At the r2SCAN+rVV10 level, UNbO4Cl2 in P-1, triclinic shows an incompressibility of 35 GPa.
At the DFT (PBE) level, Er3Nb2B10 in P6/mmm, hexagonal (no spin) shows an incompressibility of 212 GPa.
According to DFT (PBE), Be4AlBN2 in R-3m, rhombohedral has an incompressibility of 178 GPa.
At the DFT (r2SCAN) level, MgMo2S4 in P-1, triclinic shows an incompressibility of 95 GPa.
Experimentally, Ga2Se3 (Cc) has a bulk modulus of 51 GPa (powder, high-pressure X-ray diffraction). According to r2SCAN+rVV10, monoclinic Ga2Se3 has an incompressibility of 38 GPa.
According to DFT (r2SCAN), ZrVSi in P4/nmm, tetragonal has an incompressibility of 163 GPa.
According to DFT (r2SCAN), CeOF2 in Pnma, orthorhombic has an incompressibility of 62 GPa.
According to DFT (PBE), V3Mo3SnSi in R3, rhombohedral has an incompressibility of 206 GPa.
According to DFT (r2SCAN), La3Zn in Pm-3m, cubic has an incompressibility of 37 GPa.
According to r2SCAN+rVV10, KAgO2 in Imma, orthorhombic has an incompressibility of 76 GPa.
According to DFT (r2SCAN), MgW2O6 in P42/mnm, tetragonal has an incompressibility of 209 GPa.
At the DFT (r2SCAN) level, Hf4ZnC2N in R-3m shows an incompressibility of 178 GPa.
According to r2SCAN+rVV10, Cr5As3 in Pnma, orthorhombic has an incompressibility of 90 GPa.
At the r2SCAN+U level, Mn3Al8O18 in P2/c, monoclinic shows an incompressibility of 241 GPa.
According to DFT (r2SCAN), ordered W0.5Mo0.5 in Fd-3m, cubic has an incompressibility of 297 GPa.
According to DFT (r2SCAN), Be2AlB in Cmcm, orthorhombic has an incompressibility of 133 GPa.
At the DFT (PBE) level, cubic PrAlO3 (no spin) shows an incompressibility of 196 GPa.
At the DFT (r2SCAN) level, WReB in C2/m shows an incompressibility of 370 GPa.
At the r2SCAN+rVV10 level, Rb2PtF6 in P-3m1, trigonal shows an incompressibility of 35 GPa.
At the DFT (r2SCAN) level, La2MgAg4In in P4/mmm, tetragonal shows an incompressibility of 66 GPa.
According to DFT (PBE), HfBe in Cmcm, orthorhombic has an incompressibility of 116 GPa.
At the DFT (r2SCAN) level, LaNiP in P63/mmc, hexagonal shows an incompressibility of 114 GPa.
At the DFT (r2SCAN) level, Cs3GaCl6 in F-43m, cubic shows an incompressibility of 15 GPa.
According to DFT (PBE), Ti3Ta2Al15 in Fmmm has an incompressibility of 117 GPa.